Computed values

1. 3R-niobium(IV) sulfide [R3m]: GFN1-xTB (tight binding) mean atomic volume 16 Å^3/atom
2. PtNiSi4 [R-3m]: LAK (remark: doubtful: it includes the strain energy of another functional's geometry) ΔH_f -0.2 eV atom⁻¹
3. ordered Sn0.25Ge0.5Si0.25O2 [Cmm2], -1% biaxial strain in the (001) plane: MACE-MPA-0+D3(BJ) (machine-learned potential) strain energy 2.425 meV atom⁻¹, average in-plane normal stress (+ tensile, − compressive) -4.045 GPa
4. SrMgHfPbO6 [Pmm2]: r²SCANh calculated minimum direct band gap 3.092 eV
5. NiPt [Pm-3m], at 1.5 GPa: r2SCAN mean atomic volume 13 Å^3/atom
6. Rb2VI6O18 [P-1]: PBE+U ΔH_f -1.2 eV atom⁻¹
7. CoNi3Si8 [Pmmm], +3.38% shear strain between [001] and [100]: LDA (remark: doubtful: the result may have an error that comes from the set-up or the analysis) longest Si–X distance (X = first-shell neighbor) 2.688 Å
8. ditantalum pentoxide [Pmmn], -1% biaxial strain in the (001) plane: HSE06@PBE calculated minimum direct band gap 4.851 eV [experimental value: unstrained Ta2O5 (Amm2): band gap 4.0 eV (powder, diffuse reflectance)]
9. Al2B4N3P3 [Amm2]: PET-OMAD-S+D3(BJ) (machine-learned potential) (remark: without LO-TO splitting) highest phonon wavenumber at q = 0 (without LO–TO splitting) 1325 cm-1
10. thortveitite-type indium pyrosilicate: SevenNet-l3i5 (machine-learned potential) mean atomic volume 12 Å^3/atom [experimental value: volume 11.89 Å³/atom (300 K, diffraction)]
11. KNaTiO3 [C2/c], +3% uniaxial strain along [010]: PBE (remark: doubtful) CBM effective mass 3.99 mₑ
12. strontium dioxide [I4/mmm]: r²SCAN+rVV10 (remark: without LO-TO splitting) highest phonon wavenumber at q = 0 (without LO–TO splitting) 935 cm-1 [experimental value: highest zone-centre phonon 865 cm⁻¹ (powder, Raman)]
13. ordered SnSe0.75S0.25 [Pm-3m], +1.2% biaxial strain in the (111) plane: PBE average in-plane normal stress (+ tensile, − compressive) 0.914 GPa
14. Rh2InGe3 [Fmm2]: AM05 density of states within about 0.2 eV of the Fermi energy 0.431 states/eV per atom
15. HFeO2 [Cmcm]: LDA a 2.750 Å, lattice parameter b 11.41 Å, lattice parameter c 3.729 Å, density 5.046 g/cc, average nearest-neighbor distance 1.542 Å [experimental value: HFeO2 (orthorhombic): density 4.28 g/cm³]
16. AuCuSn2 [P3m1], -1% uniaxial strain along [0001]: r2SCAN (remark: doubtful) strain energy 1.042 meV atom⁻¹